ZnSe (P42/mnm) (+1.5% biaxial strain in the (100) plane) was studied in Stillinger-Weber (force field), where its cell volume per atom equals 25.5 Å³ per atom. As measured, unstrained ZnSe (F-43m) has a volume of 22.76 Å³/atom (diffraction).
WNi₄Al₃ (I4/mmm) (-1% uniaxial deformation along [001]) was studied in DFT-PBEsol, where its cell volume per atom equals 12.2 Å³ per atom.
Mo₂WCo₅Ni₄ (Pmm2) (at a pressure of 2 GPa) was studied in DFT-PBEsol, where its cell volume per atom equals 11.2 Å³ per atom.
Ni₄CuAgIn₆ (P2/m) was studied in PET-OMat-S (machine-learned potential), where its cell volume per atom equals 18.7 Å³ per atom.